Computed values

| crystal | symmetry | expt. | functional | calculated energy band gap [eV] |
|---|---|---|---|---|
| Mg2Cd3SiO4(PO4)2 | I41/acd | - | DFT-HSE06 | 4.54 |
| I1 La11 S6 Tc1 Te11 | Cm | - | r2SCANh | 0.93 |
| Cd1 In1 Sb1 Te1 | Pmn2_1 | - | DFT-HSE06 | 0.86 |
| Cr3 Mo2 O12 | Pbcn | - | DFT-HSE06 | 3.14 |
| MoSe2 (molybdenum diselenide) | P-6m2 | MoSe2 (P-6m2): optical gap 1.64 eV (film, 1 layer, 12 K, micro-photoluminescence) | DD-r2SCANH with spin-orbit coupling | 1.75 |
| orthorhombic calcium hafnate | - | - | HSEsol | 6.11 |
| CaTi2O5 | Cmcm | - | DFT-r2SCAN | 3.19 |
| BaGa8 | I4/mmm | - | DFT-r2SCAN | 0.00 |
| Bi1 Ir1 S1 | P2_13 | - | DFT-HSE06 | 1.41 |
| Ag2 Ge1 Hg1 S1 Se3 | Cm | - | r2SCAN+rVV10 | 0.30 |
| Ga1 O1 Sb1 Sr1 | Pnma | - | DFT-HSE06 | 1.69 |
| F16 Hg1 Mo1 O16 P8 Tl6 | C2/m | - | DFT-HSE06 | 2.78 |
| Bi1 Cs1 Mg1 | Pnma | - | DFT-HSE06 | 0.62 |
| WO3 | Cc | WO3 (phase not stated): band gap 2.7 eV (indirect, approximate) | DFT-r2SCAN | 3.29 |
| Co1 Os2 Re1 | Cmcm | - | DFT-r2SCAN | 0.00 |
| Ge1 Si7 | P-43m | - | DFT-HSE06 | 0.95 |